- TiZn in No. 123: PET-MAD-S 1.6 (machine-learned potential) volume 15 Å³/atom
- LaFe2C2 in I4/mmm, +3% biaxial strain in the (001) plane: MACE-MPA-0 (machine-learned potential) volume 13 Å³/atom
- Cd2Zn2S3Se in No. 160: PET-OMAD-S (machine-learned potential) volume 23 Å³/atom
- RhSi2 in I4/mcm: PBEsol volume 14 Å³/atom
- LiCuGa2Se4 in I-42m, +0.5% uniaxial strain along [100]: PBEsol volume 22 Å³/atom
- Ga4CO4 in No. 36: PBEsol volume 14 Å³/atom
- PdF4 in No. 43: optB88-vdW volume 13 Å³/atom; vs experiment: volume = 12.57 Å³/atom (diffraction)
- La2S3 in No. 164: PET-MAD-S 1.6 (machine-learned potential) volume 27 Å³/atom; vs experiment: La2S3 (Pnma): volume = 25.78 Å³/atom (diffraction)
- KTl2TaO4 in No. 8, -0.5% biaxial strain in the (001) plane: PBEsol volume 21 Å³/atom
- RbNbSe3 in No. 36: SevenNet-l3i5 (machine-learned potential) volume 30 Å³/atom
- Ti4TaRh3 in P4/mmm: r²SCAN volume 15 Å³/atom
- NaVTe3 in No. 20: r²SCAN volume 30 Å³/atom
- YMo2Al4 in I4/mmm: LDA volume 17 Å³/atom
- BaScZn4 in No. 47: PBEsol volume 21 Å³/atom
- Au2Ga2SeTe3 in No. 5: PET-OMat-S (machine-learned potential) volume 30 Å³/atom
- Li6NCl3 in No. 164: PBEsol volume 14 Å³/atom